We ran HSE06 on RbAgCeCl6 in P-31c, No. 163 and found that its calculated least direct gap is 2.09 eV, its calculated band gap with spin-orbit coupling is 1.92 eV and its calculated least direct gap with spin-orbit coupling is 1.93 eV. When AgCrMo2O8 in P-3m1, No. 164 is calculated with HSE06, the calculated least direct gap is 4.06 eV. When CsTlY2Se4 in P-6m2, No. 187 is calculated with HSE06, the calculated least direct gap is 3.04 eV, the calculated band gap with spin-orbit coupling is 2.17 eV and the calculated least direct gap with spin-orbit coupling is 2.95 eV. When Li2SrRu2O7 in I4/mmm is calculated with HSE06, the calculated least direct gap is 1.92 eV. We ran r2SCAN on Y3MnInS7 in P63 and found that its calculated least direct gap is 2.02 eV. When BaSbO2F in Cmcm, No. 63 is calculated with HSE06, the calculated least direct gap is 4.00 eV, the calculated band gap with spin-orbit coupling is 3.99 eV and the calculated least direct gap with spin-orbit coupling is 3.99 eV. When Rb3PbSn2Cl9 in P-3m1, No. 164 is calculated with HSE06, the calculated least direct gap is 1.67 eV, the calculated band gap with spin-orbit coupling is 0.95 eV and the calculated least direct gap with spin-orbit coupling is 0.95 eV. We ran r2SCAN on ThPuS4 in P4/mmm, No. 123 and found that its calculated least direct gap is 0.63 eV and its calculated band gap with spin-orbit coupling is 0.48 eV. We ran HSE06 on ordered ZrI1.5Cl1.5 in Amm2, No. 38 and found that its calculated least direct gap is 0.92 eV, its calculated band gap with spin-orbit coupling is 0.80 eV and its calculated least direct gap with spin-orbit coupling is 0.91 eV. When CaHPO3·H2O in P21/c is calculated with HSE06, the calculated least direct gap is 8.13 eV and the calculated band gap with spin-orbit coupling is 8.11 eV. We ran HSE06 on C8H7N3O3S in P-1, No. 2 and found that its calculated least direct gap is 4.12 eV and its calculated band gap with spin-orbit coupling is 4.07 eV. We ran HSE06 on PaOSI in R3m, No. 160 and found that its calculated least direct gap is 1.83 eV, its calculated band gap with spin-orbit coupling is 1.08 eV and its calculated least direct gap with spin-orbit coupling is 1.28 eV. When HoMoB4 in Pbam, No. 55 is calculated with HSE06 (remark: 4f levels left out), the calculated least direct gap is 0.63 eV. We ran r2SCAN on germanium nitride in I-43d, No. 220 and found that its calculated least direct gap is 2.44 eV. When Zn2NBr in Pna21, No. 33 is calculated with HSE06, the calculated least direct gap is 3.38 eV and the calculated band gap with spin-orbit coupling is 3.35 eV. Measurements on Zn2NBr (Pna21) find a band gap of 3.28 eV. We ran HSE06 on TlSn2Cl5 in I4/mcm, No. 140 and found that its calculated least direct gap is 3.83 eV, its calculated band gap with spin-orbit coupling is 3.70 eV and its calculated least direct gap with spin-orbit coupling is 3.77 eV. We ran HSE06 on NaAgZn2Cl6 in C2/c and found that its calculated least direct gap is 4.26 eV and its calculated band gap with spin-orbit coupling is 4.14 eV. When Rb2BaCu2H6 in C2/m, No. 12 is calculated with HSE06, the calculated least direct gap is 2.11 eV and the calculated band gap with spin-orbit coupling is 2.05 eV. When YWN3 in P21/m, No. 11 is calculated with HSE06, the calculated least direct gap is 2.40 eV, the calculated band gap with spin-orbit coupling is 2.41 eV and the calculated least direct gap with spin-orbit coupling is 2.41 eV. We ran HSE06 on TlFeS2 in C2/m, No. 12 and found that its calculated least direct gap is 2.45 eV and its calculated band gap with spin-orbit coupling is 2.28 eV. We ran HSE06 on RbMo(SO4)2 in P-3, No. 147 and found that its calculated least direct gap is 4.77 eV. We ran HSE06 on PaSbH2 in R-3m and found that its calculated least direct gap is 0.55 eV, its calculated band gap with spin-orbit coupling is 0.26 eV and its calculated least direct gap with spin-orbit coupling is 0.26 eV. We ran r2SCAN on Rb2NiPd2S4 in Fmmm, No. 69 and found that its calculated least direct gap is 1.29 eV. When Li2BiNpSe4 in P2/m, No. 10 is calculated with HSE06, the calculated least direct gap is 1.45 eV.